{"formula": "NbReSi", "sg": "No. 189", "xc": "r²SCAN", "atomic volume [A^3/atom]": 14.8}
{"formula": "CsMgPO₄", "sg": "No. 62", "experiment": "volume 17.02 Å³/atom (293 K, diffraction)", "xc": "r²SCAN", "atomic volume [A^3/atom]": 17.1}
{"formula": "K₂CoO₃", "sg": "No. 12", "xc": "r2SCAN+rVV10", "atomic volume [A^3/atom]": 17.2}
{"formula": "Cs₃PaS₄", "sg": "No. 62", "xc": "r2SCAN+rVV10", "atomic volume [A^3/atom]": 38.6}
{"formula": "NiPtTe₂", "sg": "No. 160", "xc": "r²SCAN", "atomic volume [A^3/atom]": 22.0}
{"formula": "Mn₆Ni₁₆As₇", "sg": "No. 225", "experiment": "volume 12.77 Å³/atom (diffraction)", "xc": "r²SCAN", "atomic volume [A^3/atom]": 12.3}
{"formula": "NaLiFeO3", "sg": "Fdd2", "xc": "r2SCAN+U", "atomic volume [A^3/atom]": 9.7}
{"formula": "NaTlSe₂", "sg": "No. 140", "xc": "r2SCAN+rVV10", "atomic volume [A^3/atom]": 25.6}
{"formula": "Na₂MgRhH₆", "sg": "No. 225", "xc": "r²SCAN", "atomic volume [A^3/atom]": 10.0}
{"formula": "CaPtBe", "sg": "No. 194", "case": "no spin", "xc": "r²SCAN", "atomic volume [A^3/atom]": 18.8}
{"formula": "LaBeB", "sg": "P-6m2", "xc": "r²SCAN", "atomic volume [A^3/atom]": 16.5}
{"formula": "TiCrH₄", "sg": "No. 123", "xc": "r²SCAN", "atomic volume [A^3/atom]": 7.0}